Computed values

With r2SCAN meta-GGA, we obtain for the (010) surface of MgCdHg3Te5 in Imm2 (4.6 Å film) a calculated smallest direct gap of 1.744 eV.

With HSE06 hybrid DFT, we obtain for the (100) surface of Sr4BiBr5 in C2/m (9.2 Å film) a calculated smallest direct gap of 2.104 eV.

With DFT-LDA, we obtain for Ba2CaB2S6 in C2/m a calculated smallest direct gap of 1.974 eV.

With HSE06 hybrid DFT, we obtain for KTlSe3 in Cmc2_1 a calculated smallest direct gap of 1.277 eV.

Calculations on a 2D sheet of ordered W0.2Mo0.8S2 in Cm (2 layers) with HSE06+D3(BJ) yield a calculated smallest direct gap of 2.112 eV and a hole mass (harmonic mean over directions) of 0.919 m_e. Experimentally, W0.2Mo0.8S2 (alloy, P63/mmc) has an optical gap of 1.82 eV (monolayer, PL emission energy, photoluminescence).

With HSE03, we obtain for the (010) surface of CuAlSTe in Cc (15.9 Å film) a calculated smallest direct gap of 2.219 eV.

Calculations on the (11-20) surface of ordered Sn0.8Ge0.2Te in R-3m (6.6 Å film) with HSE06 hybrid DFT (remark: doubtful: the cells may differ in a second way, such as a distortion that only some of them made, so their differences needn't come from the stated change) yield a calculated smallest direct gap of 0.430 eV.

Calculations on SrYSe2F in P4/nmm with mBEEF yield a calculated smallest direct gap of 0.394 eV.

Calculations on RaFAt in P4/nmm with HISS yield a calculated smallest direct gap of 4.376 eV.

With HSE06 hybrid DFT, we obtain for the (100) surface of Ag2SnSTe2 in Cmc21 (6.6 Å film) a calculated smallest direct gap of 1.751 eV.

Calculations on the (11-20) surface of RbScHgBr6 in P312 (3.5 Å film) with HSEsol yield a calculated smallest direct gap of 4.288 eV.

With HSE06@PBE, we obtain for BiSb3Se4Te2 in Cm a calculated smallest direct gap of 0.861 eV.

Calculations on lanthanum lutetium oxide (LaLuO3) in P3m1 with AM05 yield a calculated smallest direct gap of 4.311 eV. Experiment gives LaLuO3 (Pnma) an optical gap of 5.6 eV (at an unstated temperature, on a single crystal).

Calculations on a slab model of the (100) surface of Pb2SnS3 (about 8 Å thick ({110} on the underlying cubic axes), with Cd for the outermost Pb) with HSE06 hybrid DFT yield a calculated smallest direct gap of 1.544 eV.

Calculations on the (100) surface of BaBiS2F in P4/nmm (6.3 Å film) with HSE06 hybrid DFT yield a calculated smallest direct gap of 0.912 eV.

With rev-vdW-DF2, we obtain for NaAlSe2 in I-42d a calculated smallest direct gap of 2.606 eV.

Calculations on a 2D sheet of Hf4PtS10 in C2/m (2 layers) with N12-SX yield a calculated smallest direct gap of 2.194 eV.

Calculations on Al2Si2P3Br3 in P31m with rev-vdW-DF2 yield a calculated smallest direct gap of 2.246 eV.

With r2SCAN meta-GGA, we obtain for the (11-20) surface of ordered GeSe0.5Te0.5 in R3m (6.1 Å film) a calculated smallest direct gap of 1.020 eV.

Calculations on a 2D sheet of Hf3Zr2S5Se5 in Cm (2 layers) with HSE06+D3(BJ) yield a calculated smallest direct gap of 1.421 eV.

Calculations on a 2D sheet of ordered In0.5Ga0.5S in P6_3mc (3 layers) with vdW-DF-cx yield a calculated smallest direct gap of 1.203 eV.

Calculations on the (110) surface of SrTiF6 in Fm-3m (9.1 Å film) with HSE06 hybrid DFT yield a calculated smallest direct gap of 5.320 eV.

Calculations on the (11-20) surface of CsRbCd2P2 in P-3m1 (8.8 Å film) with mBEEF yield a calculated smallest direct gap of 1.378 eV.

Calculations on ordered Zr0.75Ti0.25S2 in R-3m with GW (G0W0 from r2SCAN) yield a calculated smallest direct gap of 1.564 eV.